DFT results

t-zirconia by r2SCAN → formation energy from the elements -3.78 eV/atom [experiment: ZrO2 (baddeleyite, P21/c): formation enthalpy = -258.2 kcal/mol, or -3.732 eV/atom]
Zr2SrCaO6 [Cmmm] by rigid-ion Morse (force field) → cell volume per atom 13.7 Å3/atom
hexagonal copper(II) selenide, -2.4% biaxial strain in the (0001) plane by PET-OMAD-S (machine-learned potential) → strain energy per atom 15.33 meV per atom, average in-plane stress (σ_xx + σ_yy)/2 (tensile > 0) -5.526 GPa
phosphorus pentoxide [Fdd2] by MACE-MPA-0 (machine-learned potential) → cell volume per atom 13.8 Å3/atom [experiment: volume = 12.45 Å³/atom (diffraction)]
Pb6Se5Te [P-6m2] by revPBE → conduction-band effective mass 0.22 m₀
MoNbHf2N4 [P-6m2], +0.5% biaxial strain in the (0001) plane by PBEsol → lattice parameter a 3.014 Å, c 10.95 Å, calculated density 11.61 g cm⁻³, ⟨d_NN⟩ 2.199 Å, minimum first-shell distance around Nb 2.194 Å, d_max from Nb to its first coordination shell 2.194 Å
lithium hexafluoromanganate(IV) [P-3m1], +1% biaxial strain in the (0001) plane by MACE-MPA-0 (machine-learned potential) → strain energy per atom 0.717 meV per atom, average in-plane stress (σ_xx + σ_yy)/2 (tensile > 0) 1.036 GPa
antifluorite magnesium plumbide by PBE → Voigt–Reuss–Hill shear modulus 19.07 GPa, E_VRH 48.07 GPa, elastic modulus C11 54.30 GPa, elastic modulus C12 22.95 GPa, elastic modulus C44 21.74 GPa, polycrystalline Poisson's ratio ν (Hill average) 0.260 [experiment: shear modulus = 28.3 GPa, Young's modulus = 68.2 GPa, C11 = 71.7 GPa, C12 = 22.1 GPa, C44 = 30.9 GPa, Poisson's ratio = 0.21]
Co2As [P4/nmm] by r2SCAN → N(E) within ~0.2 eV of E_F 0.662 states/eV per atom, spin polarization near E_F -60.39 %, maximum local spin moment 1.409 Bohr magnetons
CsKGe2Br6 [Pm] by HSE06@PBE → computed bandgap energy 3.91 eV
ZnAl2SnO6 [P-3m1] by MACE-MPA-0+D3(BJ) (machine-learned potential) → elastic modulus C44 51.85 GPa
CuInO [Cmme] by PBE → formation energy from the elements -0.48 eV/atom
InSc2N3 [P-3m1], -1% uniaxial strain along [0001] by r2SCAN → cell volume per atom 11.7 Å3/atom
Mg2PBr [P-6m2] by GLLB-SC → conduction-band effective mass 0.33 m₀
SnSi3 [P-4m2], -1.5% biaxial strain in the (001) plane by PET-OMat-S (machine-learned potential) (remark: without LO-TO splitting) → ω_max(Γ) 456 cm⁻¹
Sn2SO5 [C2/m], on the lattice of Pb2SO5 by r2SCAN (remark: doubtful: the result may have an error that comes from the set-up or the analysis) → first-shell ⟨d⟩ at the Sn site 2.421 Å